Calculated properties

Compound; Space group; Case; Theory; Atomic volume [Å^3/atom]; experiment
rhombohedral VMo₂CrO₆; R3, No. 146; -; DFT-PBEsol; 9.6; -
tetragonal LaCu₄In₂; I4/mmm, No. 139; -; DFT-r2SCAN; 17.8; -
triclinic ZnCdSn₂P₃As; P1, No. 1; under biaxial strain of +1% in the (001) plane; DFT-HSE06; 25.0; -
trigonal Zr₃S₅Te; P3m1, No. 156; -1.5% [112̄0] uniaxial strain; rVV10; 24.2; -
Pb2Ge2SeSTe2; Pm; -; DFT-PBEsol; 26.5; -
rhombohedral In₅Al₂As₄P₃; R3m, No. 160; -; DFT-r2SCAN; 25.7; -
monoclinic BaSrBi₂O₂Se₃; Cm, No. 8; -; HSE12s; 25.8; -
rhombohedral CsRb₂BiF₆; R3, No. 146; -; N12; 23.8; -
orthorhombic SnGe₂Si₅; Pmm2, No. 25; -; DFT (LDA); 22.1; -
Hf6TeSe3; Amm2; +1% biaxial strain in the (001) plane; r2SCAN+D3(BJ); 22.3; -
Al2B3As3Sb2; Imm2; at 16 GPa; DFT-HSE06; 16.5; -
orthorhombic Ca₂MgS₃; Immm, No. 71; -; SevenNet-l3i5 (machine-learned potential); 21.6; -
hexagonal KCdSb; P6₃/mmc, No. 194; -; rSCAN; 34.9; -
tetragonal magnesium gallium selenide; P4̄2m, No. 111; -; DFT-PBEsol; 24.8; -
rhombohedral sodium bismuth disulfide; R3m, No. 160; -; PET-OMAD-S (machine-learned potential); 24.0; -
tetragonal NaAlSi; P4/nmm, No. 129; -; DFT-PBEsol; 20.5; volume = 21.03 Å³/atom (diffraction)
trigonal BaMg₂N₂; P3̄m1, No. 164; -; DFT-r2SCAN; 15.7; -
BeAl2Te3Se; P1; -3% uniaxial strain along [100]; DFT-r2SCAN; 27.2; -
tetragonal ScHfPtZn; P4mm, No. 99; -; optB88-vdW; 18.2; -
Sr2AlBiO6; I4/m; -; PET-MAD-S 1.6 (machine-learned potential); 12.5; -
SnGe2O6; P-31m; -; DFT-r2SCAN; 10.1; -
orthorhombic NaTl₃Br₄; Cmmm, No. 65; +2% [010] uniaxial strain; DFT-r2SCAN; 35.3; -
orthorhombic Pb₃SnS₄; Amm2, No. 38; under biaxial strain of +1.6% in the (001) plane; rVV10; 27.2; -
trigonal Nb₂PtAl₃; P3m1, No. 156; -; BLYP; 17.4; -
monoclinic lead metatantalate; C2/m, No. 12; -; MACE-MPA-0 (machine-learned potential); 15.4; -
orthorhombic MgSiN2; Pna21; +1.5% biaxial strain in the (100) plane; PET-OMAD-S (machine-learned potential); 10.9; -
hexagonal Sc₃CuGa₅; P6̄2m, No. 189; -; DFT-HSE06; 17.2; -
tetragonal NiNbAl₂; P4/mmm, No. 123; -; r2SCAN+rVV10; 14.3; -
BaSr2CaSe4; Cmmm; -0.75% biaxial strain in the (010) plane; DFT (LDA); 28.6; -
rhombohedral SrCu₂Al; R3̄m, No. 166; -; DFT-r2SCAN; 21.1; -
monoclinic CsKO₂; C2/c, No. 15; -; DFT-PBEsol; 22.1; -
rhombohedral Sn₂SeS₃; R3̄m, No. 166; -; DFT-r2SCAN; 24.6; -